First-principles data

orthorhombic manganese arsenide (MnAs) (Pnma, orthorhombic) | DFT-PBE | density of states N(E) averaged over approximately E$_{F}$ ± 0.2 eV: 0.561 states/eV per atom | electron spin polarization in an energy window around E$_{F}$: -39.82 % | maximum local spin moment: 1.740 Bohr magnetons [experiment: MnAs (P63/mmc): ordered moment = 3.3 μB (for Mn, at 4 K, by neutron diffraction)]
rhombohedral PdIr intermetallic (R$\bar{3}$m, rhombohedral), (10$\bar{1}$1)-oriented surface, 4.7 Å thick film | DFT-PBEsol | work function: 5.31 eV
monoclinic yttrium aluminum indium nitride (Y$_{2}$Al$_{3}$InN$_{6}$) (C2/m, monoclinic) | DFT-PBEsol | computed energy gap: 1.39 eV
(001) tetragonal K$_{2}$MgH$_{2}$F$_{2}$ surface (I4/mmm, tetragonal), 19.9 Å thick film | SevenNet-l3i5 (machine-learned potential) | surface formation energy: 0.13 J/m2
tetragonal SrZrO$_{3}$ (I4/mcm, tetragonal) | LAK (remark: doubtful: it includes the strain energy of another functional's geometry) | formation enthalpy: -3.65 eV/atom [experiment: SrZrO3 (Pnma): formation enthalpy = -422.6 kcal/mol, or -3.665 eV/atom (298 K)]
fluorite-type SrCl$_{2}$, H$_{\mathrm{i}}^{×}$ defect, 24-atom simulation cell | DFT (r2SCAN) | maximum host-atom displacement: 0.010 Å
(110) rock-salt CaSe surface, 6.2 Å thick film | DFT (r2SCAN) | surface formation energy: 0.96 J/m2
trigonal Zn$_{6}$P$_{3}$BrCl$_{2}$ (P31m, trigonal) | PBEsol+D3(BJ) | computed energy gap: 0.00 eV
(11$\bar{2}$0) rhombohedral MgCd$_{3}$S$_{2}$Te$_{2}$ surface (R3m, rhombohedral), 10.8 Å thick film | DFT-PBEsol | computed energy gap: 1.30 eV
cubic cesium rubidium fluoride (CsRb$_{3}$F$_{4}$) (Pm$\bar{3}$m, cubic) | DFT-PBEsol | G$_{Hill}$: 13.16 GPa | Hill-averaged Young's modulus: 34.10 GPa | highest zone-center phonon frequency of the computed cell: 186.1 cm^-1 | E$_{mix}$ (ref. RbF and CsF, both Fm$\bar{3}$m): 11.41 meV/atom | Voigt-Reuss-Hill Poisson ratio ν$_{VRH}$: 0.296 | longitudinal acoustic velocity (polycrystalline average): 3.309 km s⁻¹
monoclinic In$_{2}$TeSe (Cm, monoclinic), 2D slab, number of layers: 1 | r2SCAN+D3(BJ) | formation enthalpy: -0.49 eV/atom
tetragonal NiIn$_{2}$ intermetallic (I4/mcm, tetragonal), (101)-oriented surface, 4.2 Å thick film | DFT-PBE (remark: doubtful) | density of states N(E) averaged over approximately E$_{F}$ ± 0.2 eV: 0.870 states/eV per atom
trigonal yttrium scandium indium nitride (YScInN$_{3}$) (P3m1, trigonal), V$_{\mathrm{Y}}^{×}$ defect, 24-atom simulation cell | MS2 | M$_{tot}$ per cell: 3 Bohr magnetons | maximum local spin moment: 0.353 Bohr magnetons
triclinic In$_{2}$GaAlSe$_{3}$S$_{3}$ (P1, triclinic) | PET-OMat-S (machine-learned potential) | G$_{Hill}$: 19.79 GPa | Hill-averaged Young's modulus: 53.74 GPa | highest zone-center phonon frequency of the computed cell: 330.9 cm^-1 | E$_{mix}$ (ref. In$_{2}$GaAlSe$_{6}$ and In$_{2}$GaAlS$_{6}$, both R3): 8.027 meV/atom | Voigt-Reuss-Hill Poisson ratio ν$_{VRH}$: 0.358 | longitudinal acoustic velocity (polycrystalline average): 4.274 km s⁻¹
(11$\bar{2}$0) rhombohedral SnSiC$_{2}$ surface (R3m, rhombohedral), 5.0 Å thick film | DFT-PBEsol | electron affinity χ: 4.66 eV
aluminum indium gallium nitride AlInGa4N6 (Cmm2) | DFT (r2SCAN) | electron effective mass m*: 0.15 m0
hexagonal ThAg$_{2}$ intermetallic (P6/mmm, hexagonal), (11$\bar{2}$0)-oriented surface, 12.0 Å thick film | DFT-PBEsol | surface formation energy: 1.50 J/m2
trigonal magnesium zinc oxide (MgZn$_{5}$O$_{6}$) (P3m1, trigonal), Mg$_{\mathrm{Zn}}^{×}$ defect (site 1 of 5), 36-atom simulation cell | DFT-PBEsol | computed widest band gap in the vicinity of the Fermi level: 1.017 eV | computed electronic gap between occupied and empty levels: 1.017 eV
(100) orthorhombic Al$_{3}$As$_{2}$Sb surface (Imm2, orthorhombic), 6.2 Å thick film | SevenNet-l3i5 (machine-learned potential) | surface formation energy: 0.58 J/m2
trigonal indium gallium sulfide (InGaS$_{2}$) (P$\bar{3}$m1, trigonal), 2D slab, 3-layer | PBE+D3 | computed energy gap: 1.36 eV
trigonal cadmium tin sulfide (Cd$_{2}$SnS$_{3}$) (P$\bar{3}$m1, trigonal), Cd$_{\mathrm{Sn}}^{×}$ defect, 24-atom supercell, elemental reference states | MACE-MPA-0 (machine-learned potential) | E$_{form}$: -0.19 eV
trigonal tantalum niobium nitride (TaNbN) (P31m, trigonal), As$_{\mathrm{N}}$ defect (site 1 of 2), 1-in-9 replacement | DFT-PBEsol | density of states N(E) averaged over approximately E$_{F}$ ± 0.4 eV: 0.433 states/eV per atom
(100) tetragonal Ag$_{2}$IBr surface (P4/nmm, tetragonal), 6.4 Å thick film | DFT-PBE | computed energy gap: 0.51 eV
cubic SrHF (F$\bar{4}$3m, cubic) | DFT-PBE | volume per atom: 16.7 Å3/atom